{"formula": "rock-salt yttrium monosulphide", "xc": "DFT (PBEsol)", "volume [Å³/atom]": 20.3, "observed": "volume 20.65 Å³/atom (diffraction)"}
{"formula": "Hg2Pb3Se2Te3", "sg": "R3m", "xc": "r2SCAN meta-GGA", "volume [Å³/atom]": 30.4}